DFT results

[r²SCAN] Sr₂Ga₃Ge in Fmmm: shear modulus of elasticity = 44 GPa, elastic modulus (E) = 103 GPa
[r²SCAN] TaRu3H in Pm-3m: magnetic moment per atom = 0.00 Bohr magnetons per atom
[PBEsol] NaRh4As12 in Im-3, (301) surface: E_surf = 1.15 J/m^2
[r²SCAN] U in Cmcm: formation energy = 0.00 eV/atom
[r²SCAN] ZnAlPSe in R3m: volume per atom = 21.5 A^3/atom
[r²SCAN] MgZn₃S₄ in P-43m: calculated energy band gap = 2.94 eV; vs measured: Zn0.75Mg0.25S (alloy, P63mc): band gap = 3.95 eV (film, 300 K, optical transmission)
[HSE06] barium nitridoborate (Ba₃B₂N₄) in P2₁2₁2₁: magnetic moment per atom = 0.00 Bohr magnetons per atom
[r²SCAN] Zn6Ti36PN23 in Cm, no spin: volume per atom = 11.4 A^3/atom
[r²SCAN] Co₆NS₈ in Cm, non-spin-polarized: volume per atom = 13.9 A^3/atom
[r2SCAN, over all directions] AgBiO₂ in P2₁/m: CBM effective mass = 0.50 m0
[HSE06] tetragonal zircon BiVO4 in I41/amd: ε_s = 89.0; vs measured: BiVO4 (monoclinic scheelite): static permittivity = 68 (ceramic, at microwave frequency)
[PBEsol] NiGaAl in F-43m: shear modulus of elasticity = 48 GPa, elastic modulus (E) = 128 GPa
[DD-r2SCANH with spin-orbit coupling] kesterite silver zinc tin sulfide: offset of the lowest direct gap above the band gap computed with DD-r²SCANH = 0.00 eV
[r²SCAN] Sc3SnB in Pm-3m, (310) surface: workfunction = 3.31 eV
[r²SCAN] La₆MgSi₂ in P-62m: K_0 = 44 GPa
[RPBE] BaAuGa2Ge in I4mm, (103) surface: energy of hydrogen adsorption with the revised Perdew–Burke–Ernzerhof (RPBE) functional = -0.19 eV, RPBE E_ad(OH) = -0.88 eV, H adsorption energy minus OH adsorption energy (RPBE) = 0.70 eV
[r²SCAN] TiV7 in R-3m: K_0 = 123 GPa
[r²SCAN] BeTe in F-43m, (110) surface: valence band maximum below the vacuum level = 5.49 eV
[r²SCAN] La2Pd2In in P4/mbm, (201) surface: molecular H₂S adsorption energy (DFT, r2SCAN) = -0.63 eV
[r²SCAN] Rh2As in Pnma, interstitial B: binding energy for single-B insertion = -0.42 eV, relaxation volume Ω_rel of an interstitial boron atom = 15.9 Å^3, Δμ_tot of the cell upon incorporation of a single B atom = 0.00 μ_B
[r²SCAN] In2GeSe2 in P-3m1: ion-clamped dielectric constant (r²SCAN) = 8.51
[HSE06] polonium dioxide (PoO₂) in Pbca: magnetic moment per atom = 0.00 Bohr magnetons per atom
[r²SCAN] Nb₂MnFe₃ in P6₃/mmc, neutral Mn vacancy: change in net spin moment caused by a single vacancy = -1.92 μ_B
[r²SCAN] Zn₂FeCr₃O₈(0001) in R-3m: valence band maximum below the vacuum level = 4.32 eV